Calculated properties

DFT (PBEsol) run on WSb2 (Pnnm) finished: density of states within about 0.2 eV of the Fermi level = 0.797 states/eV per atom
PBE+U run on SrNi3Cr4O12 (Im-3) finished: largest spin moment on one atom = 2.240 μB
LAK run on CoPt (Pm-3m) finished: net moment = 1.2 μB per atom [measured: CoPt (L1_0, P4/mmm): saturation moment per atom = 0.95 μB (sample only partially ordered, neutron diffraction)]
DFT (PBE) run on ZnHgSSe (R3m) finished: volume = 25 Å³ per atom
DFT (PBEsol) run on PZT 50/50 (Pb2ZrTiO6) (Pmm2, No. 25) (remark: without LO-TO splitting) finished: top optical phonon = 714 cm⁻¹
DFT (PBE) run on Co2NiSi6 (I4/mmm, No. 139), (001)-plane biaxial strain: +2.4% finished: volume = 13 Å³ per atom
PET-OMAD-S (machine-learned potential) run on Hf2Ti5N7 (Immm), -3.6% biaxial strain in the (001) plane finished: volume = 9 Å³ per atom
DFT (PBE) run on WC-type molybdenum mononitride (P-6m2, No. 187), (0001)-plane biaxial strain: +1.5% finished: volume = 10 Å³ per atom [measured: unstrained MoN (P63mc): volume = 10.01 Å³/atom (diffraction)]
r²SCAN+rVV10 run on AlBNAs (R3m, No. 160), 2 GPa finished: change in volume = -2.268 %
DFT (PBEsol) run on Ruddlesden-Popper Sr2TiO4 (I4/mmm) (remark: doubtful) finished: mean electron mass = 0.59 electron masses
rSCAN run on YNi2B2Ge (I4/mmm, No. 139) (remark: doubtful: it includes the strain energy of another functional's geometry) finished: energy of formation = -0.2 eV per atom
rigid-ion Morse (force field) run on ideal β-cristobalite silica finished: bulk modulus = 131 GPa [measured: SiO2 (amorphous): bulk modulus = 36.9 GPa]